Calculated properties

α-tin monosulfide(100) surface [Pnma], top layer Sn, then S, from the bulk band edges | r2SCAN+rVV10 | E_vac − E_VBM: 4.58 eV [measured: ionisation energy 4.87 eV (orthorhombic (GeS-type, Pnma), (100) face, XPS secondary cut-off)]